DFT results

Q: What does r2SCANh give for BiTa₇V₇ReO₄₀ (Cm, monoclinic)?
A: The D_calc is 4.87 g/cm^3 and the E_compound − E_competing phases is 28 meV atom⁻¹.

Q: What does r2SCAN+rVV10 give for Sr4PtBO3N (P4/nmm)?
A: The average volume per atom is 16.2 Å³ per atom.

Q: What does DFT (r2SCAN) give for Fe₆CoZn (P4/mmm, tetragonal)?
A: The average volume per atom is 11.8 Å³ per atom.

Q: What does r2SCAN+D4 give for bismuth oxide (Bi₂O₃) (C2/m, monoclinic)?
A: The D_calc is 9.38 g/cm^3.
In the lab, Bi2O3 (α (bismite), P21/c) shows a density of 9.371 g/cm³ (X-ray).

Task: estimate the HSEsol result for copper indium telluride (CuInTe₂) (I4̄2d, tetragonal).
Answer: average volume per atom 29.4 Å³ per atom
When CuInTe2 (I-42d) is measured, the volume is 29.33 Å³/atom (diffraction).

Task: estimate the an estimate of Ce³⁺'s light (r2SCAN+U ΔSCF and a learned potential's force constants, scaled to measurement) result for Cs₂NaYI₆ (P2₁/c, monoclinic).
Answer: predicted energy of the 5d–4f luminescence of Ce³⁺ 3.12 eV

Q: What does r2SCAN+U+rVV10 give for Cu₃B₂O₆ (Cmmm, orthorhombic)?
A: The D_calc is 4.75 g/cm^3 and the E_compound − E_competing phases is 53 meV atom⁻¹.

Q: What does r2SCAN+rVV10 give for CaMgTe₂ (I4̄2d, tetragonal)?
A: The average volume per atom is 38.1 Å³ per atom.

Q: What does DFT (r2SCAN) give for H at an interstitial site in ordered RuSb₀.₂₅As₀.₇₅ (Pm, monoclinic)?
A: The change in total cell magnetisation on addition of one hydrogen atom is 0.99 Bohr magnetons.

Task: estimate the r2SCAN+rVV10 result for a neutral Se vacancy in Sr5PtSe4 (R-3m) (Se-rich).
Answer: ΔEf 4.63 eV

Task: estimate the r2SCAN+rVV10 result for YSn₂O₃Cl (P4/nmm, tetragonal).
Answer: bulk modulus B0 55 GPa

Task: estimate the DFT (r2SCAN) result for a (011)-oriented MnP-type rhodium germanide surface.
Answer: r2SCAN energy change on adsorption of H₂O without dissociation -0.37 eV

Task: estimate the r2SCAN+rVV10 result for CsRbNi₁₈In₁₆Sb₄ (R3m, rhombohedral).
Answer: D_calc 7.52 g/cm^3, E_compound − E_competing phases 47 meV atom⁻¹, atomisation energy per atom 3.82 eV/atom and Fermi-level density of states 0.48 per eV per atom

Task: estimate the r2SCAN+rVV10 result for Ga₃₈As₃₃ (P4̄m2, tetragonal).
Answer: net magnetic moment μ 0.00 Bohr magnetons per atom

Task: estimate the DFT (r2SCAN) result for a (100)-oriented TaPt₇ surface (P4/mmm, tetragonal).
Answer: E_vac − EF 5.20 eV

Task: estimate the DFT (r2SCAN) result for SrCa₈N₆ (C2/m, monoclinic).
Answer: D_calc 3.11 g/cm^3 and atomisation energy per atom 4.04 eV/atom

Task: estimate the DFT (r2SCAN) result for Cs₃Pt₆Sn₂Ge₄ (Fmmm, orthorhombic).
Answer: average volume per atom 27.9 Å³ per atom

Task: estimate the DFT (r2SCAN) result for Mg₂RhH₆ (Fm3̄m, cubic).
Answer: enthalpy of formation -0.27 eV/atom

Task: estimate the r2SCAN+rVV10 result for SrBiO₂Cl (Cmcm, orthorhombic).
Answer: average volume per atom 19.6 Å³ per atom

Task: estimate the hybrid DFT (HSE06) result for Na₂BaNiAl₂₀TiO₃₅ (P1̄, triclinic).
Answer: theoretical VBM–CBM gap 3.87 eV

Q: What does DFT (r2SCAN) give for scheelite-type barium tungstate?
A: The mean surface energy of the equilibrium morphology is 0.52 J/m², the proportion of the equilibrium particle surface occupied by the dominant facet type is 44 %, the flatness of the equilibrium crystal habit is 1.18, the elongation of the Wulff polyhedron is 1, the Wulff crystal sphericity is 0.93 and the formation energy of a 5-nanometer particle is -2.805 eV/atom.

Task: estimate the DFT (r2SCAN) result for FeGa₄ (P4/mmm, tetragonal).
Answer: bulk modulus B0 76 GPa

Q: What does DFT (r2SCAN) give for NaLa₇Ru₃Rh₄Si₅ (Imm2, orthorhombic)?
A: The D_calc is 6.59 g/cm^3, the E_compound − E_competing phases is 54 meV atom⁻¹, the atomisation energy per atom is 5.43 eV/atom and the Fermi-level density of states is 0.67 per eV per atom.

Q: What does r2SCAN, with faces that a learned potential relaxed and DFT didn't give for Sc₄AlN₂Cl (P6₃/mmc, hexagonal) (face: (0 0 1))?
A: The 5 nm particle formation energy from slabs optimized with a machine learning potential rather than DFT is -1.415 eV/atom.

Q: What does DFT (r2SCAN) give for Ni₂Pd₄GaSi₅ (P2₁, monoclinic)?
A: The enthalpy of formation is -0.51 eV/atom.

Task: estimate the DFT (r2SCAN) result for La₂NS (P6₃/mmc, hexagonal).
Answer: bulk modulus B0 101 GPa

Task: estimate the DFT (r2SCAN) result for ordered In₁.₅Ga₀.₅O₃ (Pmmn, orthorhombic).
Answer: G 67 GPa and modulus of elasticity in tension 179 GPa

Task: estimate the DFT (r2SCAN) result for a (100)-oriented Ac₄Mg₇Ge₆ surface (C2/m, monoclinic).
Answer: E_vac − EF 2.68 eV

Q: What does RPBE give for the (111) surface of Ti4AuAl11 (I4/mmm)?
A: The E_ads(H) from RPBE is -0.28 eV.

Q: What does rev-vdW-DF2 give for Bi₅Zr₅Se₁₆ (Cm, monoclinic)?
A: The net magnetic moment μ is 0.00 Bohr magnetons per atom.

Task: estimate the r2SCAN+U result for a (101)-oriented GeMoO₄ surface (P2₁2₁2, orthorhombic).
Answer: ionization energy 6.26 eV

Task: estimate the hybrid DFT (HSE06) result for Tl2O (Immm).
Answer: theoretical smallest direct band-gap energy Eg,dir 0.85 eV and theoretical band gap including spin-orbit coupling 0.62 eV